Computed values

Within GGA-PBEsol, orthorhombic Zr4C2NO (space group Cmmm) is found to have a formation energy of -1.68 eV/atom.
Within N12, monoclinic La6IrRhO14 (space group C2/m) (remark: doubtful) is found to have a formation energy of -2.59 eV/atom.
PdAsO4 (space group I41md) was studied in r²SCAN, where its formation energy equals -0.83 eV/atom.
Within WC, MgSc2Co (space group P4/mmm) (remark: doubtful: it includes the strain energy of another functional's geometry) is found to have a formation energy of -0.23 eV/atom.
tetragonal Rh5Zn (space group P4/mmm) was studied in SevenNet-0 (machine-learned potential), where its formation energy equals -0.07 eV/atom.
Within LDA, SrAs3 (space group C2/m) is found to have a formation energy of -0.63 eV/atom.
W6Co3NiAl6 (space group P-6) was studied in r²SCAN, where its formation energy equals 0.08 eV/atom.
Within HSE, tetragonal NbAu4Ag (space group P4/mmm) (remark: doubtful: it includes the strain energy of another functional's geometry) is found to have a formation energy of -0.08 eV/atom.
A 2D sheet of monoclinic Pt4S3Se3Te2 (space group Cm) (1L) was studied in r2SCAN+SOC (remark: doubtful: it includes the strain energy of another functional's geometry), where its formation energy equals -0.39 eV/atom.
Within GGA-PBEsol, tetragonal FeCo4Al3 (space group P4/mmm) is found to have a formation energy of -0.46 eV/atom.
Within LDA, monoclinic Al2Ga6TeS5Se2 (space group Cm) (remark: doubtful: it includes the strain energy of another functional's geometry) is found to have a formation energy of -0.71 eV/atom.
Experiment gives Pd2In (Pnma) a formation enthalpy of -0.6261 eV/atom (powder, 320 K, liquid-tin solution calorimetry). Within HSE, orthorhombic Pd2In (space group Pnma) (remark: doubtful: it includes the strain energy of another functional's geometry) is found to have a formation energy of -0.72 eV/atom.